Computed values

At the PET-OMAD-S (machine-learned potential) level, InGa$_2$BAs$_4$ [No. 6] shows a bulk modulus of 69 GPa.
According to PBEsol, Zr$_2$HfBa$_3$O$_9$ [No. 65] (at the lattice parameters of Pb$_3$HfZr$_2$O$_9$) has an average distance from each atom to its closest neighbor of 2.232 Å and a mean first-shell distance at the Ba site of 2.920 Å.
At the PET-OMAD-S (machine-learned potential) level, Sc3InAlN5 [Cm] (remark: without LO-TO splitting) shows an ω$_{max}$(Γ) of 645 cm⁻¹.
At the PBE level, AuMn [No. 221] (uniaxially strained by -0.5% along [001]) shows a computed energy gap of 0.00 eV. When unstrained AuMn (phase not stated) is measured, the band gap is 0 eV (metallic, no gap).
According to HSEsol, TaScBa$_2$O$_6$ [No. 123] (P4/mmm atomic arrangement with 33% mixed pairs) (remark: doubtful: it includes the strain energy of another functional's geometry) has an energy relative to the Pmm2 ordering of 0.503 meV/atom.
According to RPBE, an isolated sheet of FeVCl$_6$ has a work function of 6.21 eV.
According to PBE, an isolated sheet of SnHfSe$_2$Te$_2$ (strained +1% along both in-plane axes) (remark: doubtful) has a work function of 5.34 eV.
At the PET-MAD-S 1.6 (machine-learned potential) level, mullite-type Al$_4$Bi$_2$O$_9$ (under biaxial strain of +2% in the (001) plane) shows a V/N of 12.3 Å^3/atom. Experimentally, unstrained Al4Bi2O9 (Pbam) has a volume of 11.87 Å³/atom (diffraction).
At the PBEsol level, CsMgBiH6 [P3m1] shows a lowest optical-branch frequency at the BZ center (negative for an imaginary mode) of -160.7 cm⁻¹, an average high-frequency dielectric constant of 3.873, an isotropically averaged refractive index n(λ → ∞) of 1.968 and a signed birefringence (n$_ε$ − n$_ω$) of -0.091.
According to PBEsol, Mo$_6$W [No. 148] has a V/N of 15.4 Å^3/atom.
According to PET-OMAD-S (machine-learned potential), In$_2$AgLiS$_4$ [No. 82] has a lowest optical-branch frequency at the BZ center (negative for an imaginary mode) of 56.13 cm⁻¹.
At the r2SCAN+SOC level, Sn$_3$As$_4$ [No. 215] shows a bulk modulus of 43 GPa.
According to GLLB-SC, TiHfPb$_2$O$_6$ [No. 160] (+1.5% biaxial strain parallel to (11$\bar{2}$0), zero out-of-plane strain) has a computed min. direct gap of 4.424 eV.
According to r2SCAN, InCuAg$_2$Au [No. 160] (at 2 gigapascals) has a cell parameter a of 2.983 Å, a lattice constant c of 33.40 Å, a mass density of 11.44 g/cm^3, an average distance from each atom to its closest neighbor of 2.757 Å, a minimum first-shell coordination distance d$_{min}$ of In of 2.732 Å and a maximum distance from In to its first-shell neighbors of 2.983 Å.
At the HSE06@PBE level, AlBNP [No. 187] (uniaxially strained by +1% along [11$\bar{2}$0]) shows a computed min. direct gap of 0.807 eV.
According to revPBE, orthorhombic NiGe [Pnma] (remark: doubtful: it includes the strain energy of another functional's geometry) has an E$_{form}$ of -0.29 eV per atom.
According to PBE, ZnSiN$_2$ (zinc silicon nitride) [No. 156] (under biaxial strain of +2.25% in the (0001) plane) has a V/N of 11.2 Å^3/atom.
At the CHGNet 0.3.0 (machine-learned potential) level, W$_2$GaCuO$_8$ [No. 3] (under biaxial strain of -0.75% in the (100) plane) shows a V/N of 11.2 Å^3/atom.
According to MACE-MPA-0 (machine-learned potential), an isolated sheet of PtSe$_2$ (platinum(IV) selenide) (remark: without LO-TO splitting) has an ω$_{max}$(Γ) of 208 cm⁻¹.
At the BLYP level, ordered Hf$_{0.5}$Zr$_{0.5}$O$_2$ [No. 115] shows a V/N of 11.9 Å^3/atom.
According to r2SCAN+rVV10, Hf$_2$Pb$_2$N$_3$F$_3$ [No. 47] (at 8 gigapascals) has a V/N of 13.9 Å^3/atom.
At the rev-vdW-DF2 level, ZnPbSSe [No. 187] shows a V/N of 29.2 Å^3/atom.
At the PBEsol level, SnGe$_2$SiO$_8$ [No. 10] shows an effective mass of electrons of 0.26 m₀.
According to LDA, ZrSe$_2$ (zirconium(IV) selenide) [No. 164] has a lowest optical-branch frequency at the BZ center (negative for an imaginary mode) of 107.8 cm⁻¹.
According to GLLB-SC, Al$_5$GaP$_6$ [No. 8] has a computed min. direct gap of 3.110 eV.
According to r2SCAN, Hf$_3$C$_2$ [No. 194] has a mean density of states in a window of roughly ±0.2 eV centred on E$_F$ of 0.250 states/eV per atom.
At the MACE-MPA-0 (machine-learned potential) level, Zr$_2$CB [No. 123] shows a lowest optical-branch frequency at the BZ center (negative for an imaginary mode) of 165.6 cm⁻¹.
According to PBE+D3(BJ), kochkarite (Bi$_4$PbTe$_7$) (under biaxial strain of +0.75% in the (0001) plane) has a V/N of 33.6 Å^3/atom.
At the PBE+D3(BJ) level, BiNbTe4 [#187] shows an E$_{form}$ of -0.15 eV per atom.
At the GFN1-xTB (tight binding) level, Ga3Al3As5Sb [Cm] (-1% biaxial strain in the (001) plane) shows a V/N of 23.2 Å^3/atom.
According to PET-OMAD-S (machine-learned potential), WSe$_2$ (tungsten(IV) selenide) [No. 136] (remark: without LO-TO splitting) has an ω$_{max}$(Γ) of 303 cm⁻¹. When WSe2 (P63/mmc) is measured, the highest zone-centre phonon is 310 cm⁻¹ (resonant Raman scattering).
At the PBE level, Ge$_2$SiN$_4$ [No. 11] (under biaxial strain of +3% in the (001) plane) (remark: doubtful) shows an E$_{strained}$ − E$_{unstrained}$ of 23.38 meV/atom.